DFT results

Sc2V2GeSi (P4mm), uniaxial strain ε = +2% along [100]; r2SCAN meta-GGA; magnetic moment per atom: 0.2 μB/atom
Fe2N3 (P-3m1); r2SCAN meta-GGA; magnetic moment per atom: 1.0 μB/atom
iron(II) chloride (FeCl2) (C2/m), -3% (001) biaxial strain; rev-vdW-DF2 (remark: not the ground state); magnetic moment per atom: 0.0 μB/atom [experiment: unstrained FeCl2 (R-3m): saturation moment per atom 1.467 μB (single crystal, in a saturating field, 4.2 K, saturation magnetisation above the metamagnetic transition)]
L12 MnZn3, cell parameters taken from TiZn3; DFT (PBE); magnetic moment per atom: 0.7 μB/atom
SrFeCO2 (P4/mmm), uniaxial strain ε = -4.5% along [001]; revTPSS; magnetic moment per atom: 0.3 μB/atom
Eu2SrPBi (P4/mmm), cell parameters taken from Ba2SrPBi; DFT (PBE); magnetic moment per atom: 2.8 μB/atom
La2MoN2O2 (P-6m2), at 6 gigapascals; LAK; magnetic moment per atom: 0.2 μB/atom
TiTaO4 (Cmmm), at 10 gigapascals; LDA+U; magnetic moment per atom: 0.1 μB/atom
Co2Ni (Cm), uniaxial strain ε = +3% along [001]; DFT-LDA; magnetic moment per atom: 1.3 μB/atom
Li2Ba3V4O13 (I4/mmm); r2SCAN meta-GGA; magnetic moment per atom: 0.1 μB/atom
La2YMn2O7 (Cmcm); PBE+U; magnetic moment per atom: 0.0 μB/atom
MnFe2CoNi8 (C2/m); DFT (PBEsol); magnetic moment per atom: 1.3 μB/atom
Fe6B2Sn5 (Amm2); DFT (PBE); magnetic moment per atom: 0.0 μB/atom
tetranickel nitride (Ni4N) (Pm-3m); DFT-LDA; magnetic moment per atom: 0.2 μB/atom
CoCu (Cmme); DFT (PBE); magnetic moment per atom: 0.9 μB/atom
V2SbTe (P-6m2), cell parameters taken from Cr2SbTe; r2SCAN meta-GGA; magnetic moment per atom: 1.2 μB/atom
Fe3Ni3Si2 (Pmmm), -2% (100) biaxial strain; DFT (PBE); magnetic moment per atom: 0.8 μB/atom
VPt3Se8 (P-3m1), uniaxial strain ε = -1% along [1-100]; PBE+D3(BJ); magnetic moment per atom: 0.1 μB/atom
LFP (LiFePO4) (I-4), FM; PBEsol+U (remark: doubtful: the cell isn't fully relaxed); magnetic moment per atom: 0.6 μB/atom [experiment: LiFePO4 (orthorhombic olivine, Pnma): saturation moment per atom 0.6286 μB (single crystal, in a saturating field, 5 K, pulsed-field magnetization)]
fcc iron; revPBE (remark: not the ground state); magnetic moment per atom: 1.3 μB/atom [experiment: Fe (fcc, Fm-3m): saturation moment per atom 2.5 μB (film, metastable fcc, epitaxial, high-spin, lattice constant 3.65 A)]
Ba2CuS3 (P-6), on the lattice of Ba2CuSe3; DFT (PBEsol); magnetic moment per atom: 0.2 μB/atom
FeCo2Pt3Ni2 (P4mm); RPBE; magnetic moment per atom: 1.1 μB/atom
CrPSe4, 2D form; DFT (PBEsol); magnetic moment per atom: 0.5 μB/atom
GdRu2Ge2 (I4/mmm), -0.5% (001) biaxial strain; DFT (PBEsol); magnetic moment per atom: 1.4 μB/atom [experiment: unstrained GdRu2Ge2 (I4/mmm): saturation moment per atom 1.4 μB (in a saturating field, 2 K, vibrating-sample magnetometry)]